monoclinic ZrS₃ (P2₁/m, monoclinic); GFN1-xTB (tight binding) (remark: doubtful: it relaxed to a cell whose proportions differ from the given one's by over 8%); computed energy band gap 1.03 eV [measured: band gap = 1.91 eV]
orthorhombic ordered WS₁.₅Te₀.₅ (Pmn2₁, orthorhombic); PBE+D3(BJ); computed largest eigenvalue gap in the neighborhood of the Fermi level 0.692 eV; computed E_LUMO − E_HOMO 0.692 eV
monoclinic ordered Mg₀.₅Zn₀.₅In₀.₅Al₁.₅O₄ (Cm, monoclinic); DFT-r2SCAN; electron effective mass m* 0.33 m₀
tetragonal ordered Sn₀.₂₅Si₀.₂₅Ge₀.₅ (I4̄2d, tetragonal), (110) slab, 6.2-Å-thick slab passivated with hydrogen; HSE06@PBE; computed energy band gap 1.96 eV
SnSi5C6 (P3m1), neutral Si-on-C antisite (site 5 of 6), 48-atom cell; DFT-PBEsol; average outward breathing displacement of the defect's nearest neighbours 0.226 Å; maximum host-atom displacement Δr_max 0.302 Å
ordered NbS₀.₅Te₀.₅Se, 2D form; HSE03; computed energy band gap 0.00 eV
rhombohedral Al₂O₃ (R3̄, rhombohedral), (112̄0) slab, slab thickness = 7.2 Å; HSE06@PBE; computed energy band gap 5.34 eV [measured: bulk Al2O3 (phase not stated): band gap = 8.86 eV]
triclinic In₄NPAs₂ (P1, triclinic); PET-MAD-S 1.6 (machine-learned potential); V/N 24.1 Å3/atom
Zr2TiSnN4Cl4 (Fmm2), Hf substituting for Zr, 1 in 6; PBE0; computed largest eigenvalue gap in the neighborhood of the Fermi level 3.068 eV; computed E_LUMO − E_HOMO 3.068 eV
NbWTi2O8 (Cmmm), neutral O vacancy (next to 1 Nb and 2 Ti), 24-atom cell, from the pure elements; DFT-PBE (remark: doubtful: it includes the strain energy of another functional's geometry); defect formation energy 5.89 eV
orthorhombic ordered W₀.₅Mo₀.₅S₂ (Pmma, orthorhombic), 2D form, 2-layer; optB88-vdW; EA 4.43 eV
zinc-blende ZnTe, (110) slab, slab thickness = 4.4 Å; DFT-HSE06; valence band maximum below the vacuum level 5.95 eV [measured: ionisation energy = 5.76 eV ((110) face)]
tetragonal Ag₃Br₂I (I4/mmm, tetragonal); PET-MAD-S 1.6 (machine-learned potential); K0 41 GPa
orthorhombic ordered Cd₀.₂₅Zn₀.₇₅O (Amm2, orthorhombic), Cu on the Zn site (site 2 of 2), x_Cu = 16.7%; DFT-PBE; net spin magnetisation per cell 1 μ_B; maximum site-projected spin moment 0.571 μ_B
trigonal Al₃AsP₂ (P3m1, trigonal), Te on the P site (site 1 of 2), 1 out of 18; DFT-r2SCAN; unit-cell edge length a 3.932 Å; lattice constant c 9.625 Å; mean distance between the dopant and its 4 nearest neighbours 2.666 Å; relative change in volume per atom 1.024 %
orthorhombic HfSiO₄ (Cmmm, orthorhombic), (010) slab, slab thickness = 16.3 Å; MS2; valence band maximum below the vacuum level 7.22 eV